Formula & Symmetry & measured & Functional & Result \\
\hline
ordered Ta$_{0.5}$Nb$_{0.5}$O$_{2}$ & P2/c & - & HSE06 & calculated band gap 0.14 eV \\
F$_{4}$MnRb & P2$_{1}$/c & ordered moment = 2.97 μB (for Mn, 1.5 K, neutron powder diffraction) & HSE06 & sizes of the largest moments within atomic spheres (Mn) 3.27 μB \\
Li4Y3NpTe8 & R-3m & - & r2SCAN+rVV10 & nearest neighbours (Li–Te) 3.00 Å; nearest neighbours (Y–Te) 3.08 Å; nearest neighbours (Np–Te) 3.13 Å \\
O$_{11}$Sr$_{4}$Zr$_{4}$ & Pm & - & r2SCAN & bulk modulus 140 GPa \\
Pt$_{2}$Y$_{2}$Zr & P4/mbm & - & r2SCAN & permittivity at 633 nm (ε1) -0.69; permittivity at 633 nm (ε2) 21 \\
ZnVO3F & P21/m & - & r2SCAN + SOC & r2SCAN gap with the coupling 2.79 eV \\
YIr4In & F-43m & - & r2SCAN & volume 17.4 Å³ per atom \\
La8Ge5Te & I-4 & - & r2SCAN & magnetic moment 0.11 μB per atom \\
PbBeGeO4 & Cm & - & r2SCAN & field gradient Vzz (Ge) 3.06 ×10²¹ V/m²; field gradient's asymmetry (Ge) 0.64; quadrupole coupling size (Ge) 14.5 MHz; highest NQR line (Ge) 2.34 MHz \\
Y4CrOS6 & Pmn21 & - & r2SCAN & hole mass (along c) 2.8 m_e; hole mass (along a) 5.6 m_e \\
CuNb$_{2}$Sn & P4/mmm & - & r2SCAN & interband ε2 (0.5 eV) 82; interband ε2 (0.75 eV) 41; interband ε2 (1 eV) 27; interband ε2 (1.25 eV) 23; interband ε2 (1.5 eV) 21; interband ε2 (2 eV) 16 \\
mullite-type Al$_{2}$Bi$_{2}$Fe$_{2}$O$_{9}$ & - & - & HSE06 & sizes of the largest moments within atomic spheres (Fe) 4.01 μB \\
InNd3S6 & Pnnm, No. 58 & - & r2SCAN & mean Bader basin volume (Nd) 18.7 Å³; mean Bader basin volume (In) 15.1 Å³; mean Bader basin volume (S) 26.6 Å³ \\
C$_{16}$H$_{14}$N$_{2}$O & P2$_{1}$/m & - & r2SCAN+rVV10 & electron density of states mass 5.6 m_e; effective density of conduction states at 300 K 3.3e+20 per cm³; distance to the next conduction band 0.32 eV; hole mass 3.9 m_e; hole density of states mass 6.5 m_e; effective density of valence states at 300 K 4.2e+20 per cm³ \\
Nb3SeCl7 & P3m1 & - & r2SCAN+rVV10 & hole mass (in the ab plane) 7.8 m_e; hole mass (along c) 9.7 m_e \\
C$_{9}$H$_{5}$N$_{3}$ & P2$_{1}$/c & - & r2SCAN+rVV10 & electron effective mass 8.00 electron masses \\
Cu$_{2}$Fr$_{2}$S$_{4}$Ti & P4$_{2}$/mcm & - & r2SCAN+rVV10 & quadrupole coupling size (S) 8.52 MHz; highest NQR line (S) 4.43 MHz \\
CrIr$_{12}$Ti$_{3}$ & P4/mmm & - & r2SCAN & mean Bader basin volume (Ti) 8.3 Å³; mean Bader basin volume (Cr) 8.7 Å³; mean Bader basin volume (Ir) 16.1 Å³ \\
CsMnSe$_{3}$Sm & Cmcm & - & r2SCAN+rVV10 & elastic constant (C11) 61.3 GPa; elastic constant (C12) 15.6 GPa; elastic constant (C13) 12.1 GPa; elastic constant (C22) 34.6 GPa; elastic constant (C23) 11.2 GPa; elastic constant (C33) 80.9 GPa \\
Cu$_{3}$O$_{18}$Se$_{6}$Tl$_{2}$ & P$\bar{1}$ & - & r2SCAN shifted to the HSE06 gap & refractive index at 589 nm (at 55° from c) 1.92; refractive index at 589 nm (at 42° from c) 1.99; refractive index at 589 nm (at 36° from b) 2.10 \\
Au4In3 & I4/mmm & - & r2SCAN & volume 20.3 Å³ per atom \\
Cs2USe3 & C2/m & - & HSE06 & calculated least direct gap 2.44 eV \\
ordered ScSb$_{0.75}$As$_{0.25}$ & Cmmm & - & r2SCAN & mean Bader basin volume (Sc) 12.0 Å³; mean Bader basin volume (Sb) 37.5 Å³; mean Bader basin volume (As) 33.0 Å³ \\
B$_{6}$Ba$_{7}$O$_{18}$Rh & R$\bar{3}$ & - & r2SCAN & volume 14.7 Å³ per atom \\
C$_{10}$H$_{8}$F$_{6}$N$_{8}$O & Cc & - & r2SCAN+rVV10 shifted to the HSE06 gap & onset of direct absorption at 1 per μm 4.73 eV; calculated onset above band gap 0.68 eV; onset of direct absorption at 10 per μm 4.78 eV; direct absorption at 589 nm 0.00 per μm; efficiency of an ideal solar cell 0.5 μm thick by direct absorption 0.0 % \\
GdInTe2 & R-3m & - & r2SCAN+rVV10 shifted to the HSE06 gap & refractive index at 589 nm (across c) 3.92; refractive index at 589 nm (along c) 4.11 \\
MnRu2 & C2/m & - & r2SCAN & largest spin moment within a sphere 3.42 μB \\
Bi$_{2}$In$_{8}$Rh & Cm & - & r2SCAN & electrons per atom (filled shells, Bi 6s) 1.8; band centre from the Fermi level (filled shells, Bi 6s) -10.72 eV; electrons per atom (filled shells, Bi 6p) 3.1; band centre from the Fermi level (filled shells, Bi 6p) -2.65 eV \\
Cu3Ga3SiSe8 & P-4 & - & r2SCAN & bulk modulus 58 GPa \\
Ba$_{4}$Ga$_{3}$Si & Pmm2 & - & r2SCAN & electrons per atom (filled shells, Ba 5p) 6.0; band centre from the Fermi level (filled shells, Ba 5p) -14.09 eV; electrons per atom (filled shells, Ga 4s) 1.4; band centre from the Fermi level (filled shells, Ga 4s) -5.75 eV; electrons per atom (filled shells, Ga 4p) 2.8; band centre from the Fermi level (filled shells, Ga 4p) -1.63 eV \\
MnO$_{5}$Ti$_{2}$ & Cmcm & - & HSE06 & calculated least direct gap 2.87 eV \\
LiAm2O3 & Immm & - & r2SCAN & wavelength (dip in reflectance) 450 nm; reflectance (dip in reflectance) 11 % \\